DFT results

Compound  Symmetry  System  Theory  Computed band gap [eV]  experimental value
trigonal TaSiGe  P3112  -  DFT (LDA)  0.0  TaSiGe (phase not stated): band gap 0 eV (metallic, no gap)
cubic PbTe2  Pa-3  -  MN12-SX  0.9  -
monoclinic In7P6Sb  Cm  -  GW (G0W0@HSE06)  0.9  -
Ni7Cu2  C2/m  -  WC  0.0  -
CuAl3As2Te2  P-4m2  -  DD-RSH-CAM  1.7  -
hexagonal ordered Hf0.5Zr0.5N  P-6m2  -  DFT-HSE06  0.0  -
tetragonal Pb4Ga4GeS12  P-421c  +1.2% biaxial strain parallel to (001)  DD-PBE0  3.3  unstrained Pb4Ga4GeS12 (P-421c): band gap 2.35 eV (optical spectrum)
C2H2N6O4  P21/c  at 3 GPa  DD-RSH-CAM  6.8  -
cubic LaFe3O4  Pm-3n  same cell size and shape as LaAg3O4  DFT-HSE06  0.0  -
triclinic PdO2F2  P-1  -  evGW0@PBEsol  2.8  -
orthorhombic Zr2Cu3AgSn4  C222  -  HSE12s  0.0  -
triclinic C2H5N11O2  P-1  under an applied pressure of 4.5 GPa  M05-2X  5.9  -